| compound | symmetry | method | remark | highest zone-center phonon frequency [cm-1] | measured |
|---|---|---|---|---|---|
| K<sub>4</sub>ZnAs<sub>2</sub> | R-3m | r2SCAN+rVV10 | without LO-TO splitting | 333 | - |
| NiP<sub>2</sub>O<sub>7</sub> | P2<sub>1</sub> | r2SCAN+U | without LO-TO splitting | 1169 | - |
| AgAuS<sub>4</sub> | P2/c | DFT (r2SCAN) | without LO-TO splitting | 478 | - |
| Li<sub>2</sub>GeF<sub>6</sub> (lithium hexafluorogermanate) | P321 | DFT (r2SCAN) | without LO-TO splitting | 647 | - |
| CaAuAl | Pnma | DFT (r2SCAN) | without LO-TO splitting | 276 | - |
| NbCoP | Pnma | DFT (r2SCAN) | without LO-TO splitting | 415 | - |
| CuSc<sub>5</sub>Se<sub>8</sub> | F-43m | DFT (r2SCAN) | without LO-TO splitting | 302 | - |
| MnP4O12 | P21 | r2SCAN+U | without LO-TO splitting | 1360 | - |
| Ag<sub>2</sub>SiSe<sub>3</sub> | P2<sub>1</sub>/c | DFT (r2SCAN) | without LO-TO splitting | 461 | - |
| NiGeO<sub>3</sub> | Pmma | r2SCAN+U | has imaginary modes; without LO-TO splitting | 854 | - |
| Ba<sub>2</sub>TaO<sub>5</sub> | Pnma | DFT (r2SCAN) | without LO-TO splitting | 795 | - |
| BaYGaS<sub>4</sub> | P2<sub>1</sub>/m | r2SCAN+rVV10 | has imaginary modes; without LO-TO splitting | 404 | - |
| ZrTeS<sub>4</sub> | Pmn2<sub>1</sub> | r2SCAN+rVV10 | has imaginary modes; without LO-TO splitting | 329 | - |
| Hf(SeO<sub>4</sub>)<sub>2</sub> | P-3m1 | r2SCAN+rVV10 | has imaginary modes; without LO-TO splitting | 1039 | - |
| D022 tantalum trialuminide | I4/mmm | DFT (r2SCAN) | without LO-TO splitting | 369 | - |
| AgIn<sub>4</sub>AlSe<sub>8</sub> | P-42m | r2SCAN+rVV10 | without LO-TO splitting | 362 | - |
| LiYMo<sub>3</sub>O<sub>8</sub> | P3m1 | r2SCAN+U | without LO-TO splitting | 784 | - |
| rhombohedral Al4C3 | R-3m | DFT (r2SCAN) | without LO-TO splitting | 883 | highest zone-centre phonon 864 cm⁻¹ (the highest of six Raman-active modes, at room temperature, by Raman spectroscopy, on a powder) |
| Ca<sub>2</sub>Mn<sub>2</sub>O<sub>7</sub> | P-1 | r2SCAN+U | without LO-TO splitting | 901 | - |
| In<sub>2</sub>S (diindium sulfide) | P31m | r2SCAN+rVV10 | without LO-TO splitting | 193 | - |
| Au3AsS3 | R3c | DFT (r2SCAN) | without LO-TO splitting | 372 | - |
| Rb<sub>2</sub>AgCl<sub>3</sub> | Pnma | r2SCAN+rVV10 | without LO-TO splitting | 214 | - |
| Sc<sub>6</sub>Pd<sub>7</sub>Al<sub>16</sub> | Fm-3m | DFT (r2SCAN) | without LO-TO splitting | 371 | - |
| CuS3O9 | Cc | DFT (r2SCAN) | without LO-TO splitting | 1359 | - |